Q: What does PET-MAD, harmonic (on a structure that the potential relaxed and DFT didn't) give for Zn4Na2O5 [C2/m]?
A: The wavenumber of the lowest-lying q = 0 optical phonon computed with an ML potential (negative for an unstable mode) is 79 cm⁻¹, the ω_max(Γ) (MLIP, no LO-TO splitting) is 676 cm⁻¹, the lowest phonon frequency at cell-doubling wavevectors from a machine-learning potential (negative if imaginary) is 48 cm⁻¹, the largest imaginary phonon frequency from a machine-learning potential (given as negative, 0 if none) is 0 cm⁻¹, the phonon ω_max (MLIP) is 689 cm⁻¹ and the average phonon frequency from a machine-learning interatomic potential is 289 cm⁻¹.

Q: What does r2SCAN+rVV10 give for CrBrCl [Cm]?
A: The computed minimum direct band gap is 1.07 eV.

Task: estimate the r2SCAN meta-GGA result for Li6PdI8 [Fm-3m].
Answer: mean atomic volume 28.6 Å3/atom

Q: What does r2SCAN+rVV10 give for K3TlAc4Se8 [C2/m]?
A: The mean atomic volume is 33.9 Å3/atom.

Task: estimate the r2SCAN+rVV10 result for Sn2SeS [P21/m].
Answer: mean atomic volume 25.9 Å3/atom

Task: estimate the r2SCAN+U result for Ni4TiGeO8 [F-43m].
Answer: max. atomic moment 1.69 μ_B, saturation magnetization 0.00 T and ferromagnetic stabilization energy relative to the lowest competing magnetic order -2 meV per magnetic atom

Task: estimate the r2SCAN+rVV10 result for RbCoBr3 [I4/mcm].
Answer: density 4.65 g/cc, E_hull (compound itself excluded from the hull) 48 meV/atom and atomization energy per atom 3.20 eV per atom

Measurements on Al2CdSe4 (I-4) find a band gap of 3.08 eV (13 K, optical energy gap).
Q: What does an optimally tuned hybrid with spin-orbit coupling give for defect chalcopyrite Al2CdSe4?
A: The computed VBM–CBM gap is 3.66 eV.